1. orthorhombic O<sub>3</sub>ScV (Pnma): DFT (r2SCAN) shear modulus 76 GPa, Young's modulus 203 GPa
2. orthorhombic Ni<sub>5</sub>O<sub>24</sub>Sr<sub>15</sub> (Pmmm): DFT (r2SCAN) bulk modulus 114 GPa
3. rhombohedral B<sub>2</sub>O<sub>6</sub>Zn<sub>3</sub> (R-3c): DFT (r2SCAN) volume 11 Å³ per atom; vs experiment: B2O6Zn3 (Cc): volume = 11.16 Å³/atom (diffraction)
4. rhombohedral Li<sub>3</sub>MoO<sub>5</sub> (R-3m): r²SCAN+rVV10 volume 12 Å³ per atom
5. orthorhombic Cl<sub>4</sub>Fe<sub>2</sub>O (Pnnm): r²SCAN+U+rVV10 calculated band gap 2.3 eV
6. Ca5TeS4 (R-3m): r²SCAN+rVV10 volume 24 Å³ per atom
7. hexagonal AlInNi<sub>2</sub>O<sub>5</sub> (P-6m2): r²SCAN+U magnetic moment 0.0 μB per atom
8. tetragonal HgMnS<sub>2</sub> (I-42d): DFT (r2SCAN) bulk modulus 59 GPa